Benchmark for RhSb (Pnma)

Density
- calculated, PBEsol: 10.23 g/cm³
- calculated, PBE: 9.82 g/cm³
- calculated, r2SCAN: 10.01 g/cm³
- calculated, r2SCAN+rVV10: 10.13 g/cm³
- lab: 10.27 g/cm³ (X-ray density)

Volume
- calculated, PBEsol: 18.22 Å³/atom
- calculated, PET-OMAD-S (machine-learned potential): 18.24 Å³/atom
- calculated, r2SCAN+rVV10: 18.41 Å³/atom
- calculated, r2SCAN: 18.63 Å³/atom
- calculated, PBE: 19 Å³/atom
- lab: 18.23 Å³/atom (diffraction)
- lab: 18.26 Å³/atom (diffraction)